DFT results

We ran PBEsol on PrAg7O12 (Im-3) (+0.75% uniaxial strain along [110]) and found that its V/N is 11.9 Å3/atom.
When MgSc$_{2}$CSn (P4/mmm, tetragonal) is calculated with BEEF-vdW, the E$_{form}$ is -0.57 eV atom⁻¹.
We ran MACE-MPA-0 (machine-learned potential) on Ag6Co (R-3) and found that its K$_{0}$ is 90 GPa.
We ran LDA on Zn$_{3}$V$_{2}$O$_{8}$ (R-3m, rhombohedral) (-2% isotropic strain within the (0001) plane) and found that its calculated bandgap energy is 2.74 eV. In the lab, unstrained Zn3V2O8 (Cmce) shows a band gap of 2.96 eV (powder, UV-vis absorption edge with integrating sphere).
When CsInBiH (P3m1, trigonal) (+1% isotropic strain within the (0001) plane) is calculated with MACE-MPA-0 (machine-learned potential), the V/N is 34.2 Å3/atom.
When Cu4O3 (I41/amd) (+1.5% uniaxial strain along [100]) is calculated with r2SCAN, the net magnetization is 0.28 μ_B/atom.
We ran r2SCAN on Ba$_{3}$Sc$_{2}$HfO$_{9}$ (P-3m1, trigonal) (-1% isotropic strain within the (0001) plane) and found that its V/N is 14.5 Å3/atom.
We ran r2SCAN on TaTiCo$_{3}$Al$_{3}$ (Pmm2, orthorhombic) (remark: doubtful: the cells may be in different spin or electronic states, so their differences needn't come from the stated change) and found that its V/N is 13.5 Å3/atom.
We ran SG4 on HgPbMg2Te4 (C2/m) and found that its electronic DOS in a window of about ±0.2 eV centered on the Fermi energy is 0.234 states/eV per atom.
We ran WC on Ba4Ni (Fdd2) and found that its calculated bandgap energy is 0.00 eV.
When SrCaSiO4 (Cmcm) is calculated with PBEsol, the conduction-band effective mass is 0.57 m₀.
We ran MACE-MPA-0 (machine-learned potential) on FeZn$_{2}$Al$_{3}$Ga$_{3}$ (P-62m, hexagonal) and found that its E$_{form}$ is -0.09 eV atom⁻¹.
When CuSn2Sb3 (Cc) (at 4 GPa) is calculated with N12, the electronic DOS in a window of about ±0.4 eV centered on the Fermi energy is 0.138 states/eV per atom.
We ran M06-SX on KAsS$_{3}$ (Immm, orthorhombic) (remark: doubtful) and found that its hole effective mass (harmonic mean over directions) is 1.044 m₀.
We ran rVV10 on C$_{4}$H$_{6}$AuF$_{6}$N$_{2}$P (Pa-3, cubic) (uniaxially strained by -2% along [110]) (remark: doubtful) and found that its hole effective mass (harmonic mean over directions) is 4.762 m₀.
When W3ZrS6Te2 (Imm2) (-1% uniaxial strain along [001]) is calculated with r2SCAN+D3(BJ), the V/N is 20.8 Å3/atom.
When gamma-glycine (C$_{2}$H$_{5}$NO$_{2}$) (P3$_{1}$, trigonal) (P = 2 GPa) is calculated with HSE06+D3, the V/N is 7.2 Å3/atom. In the lab, C2H5NO2 (P31) at ambient pressure shows a volume of 7.71 Å³/atom (100 K, diffraction).
When ordered Ba$_{0.5}$Sr$_{0.5}$Zr$_{0.5}$Ti$_{0.5}$O$_{3}$ (F-43m, cubic) ([001] axis strained by +4.5%, remaining dimensions unchanged) is calculated with PBEsol (remark: doubtful), the hole effective mass (harmonic mean over directions) is 1.262 m₀.
When Ag$_{2}$Ni (P-3m1, trigonal) is calculated with PBEsol, the single-crystal elastic constant C13 is 94.37 GPa, the single-crystal elastic constant C33 is 232.4 GPa, the single-crystal elastic constant C44 is 38.99 GPa, the Poisson's ratio (Hill) is 0.352, the longitudinal acoustic velocity (polycrystalline average) is 4.462 km/s and the v$_{t}$ (polycrystal) is 2.132 km/s.
We ran AM05 on Co$_{4}$RuAl$_{3}$ (P4mm, tetragonal) and found that its electronic DOS in a window of about ±0.2 eV centered on the Fermi energy is 0.967 states/eV per atom, its spin polarization near E$_{F}$ is -43.67 % and its largest atomic spin magnetic moment is 1.630 μ_B.
When Cd2Ge3O8 (C2/m) (-1.2% uniaxial strain along [100]) is calculated with CHGNet 0.3.0 (machine-learned potential), the V/N is 11.9 Å3/atom.
When Y$_{2}$ZnSnO$_{6}$ (C2/m, monoclinic) (P = 5 GPa) is calculated with HSE06, the calculated minimum direct band gap is 4.601 eV and the 50th-percentile optical transition energy is 10.44 eV.
We ran r2SCAN on Cs$_{4}$RbAuO$_{2}$Se (P4/mmm, tetragonal) and found that its V/N is 36.7 Å3/atom.
When ordered Mg$_{0.25}$Zn$_{0.75}$Se$_{0.25}$Te$_{0.75}$ (P3m1, trigonal) is calculated with r2SCAN, the hole effective mass (harmonic mean over directions) is 0.309 m₀.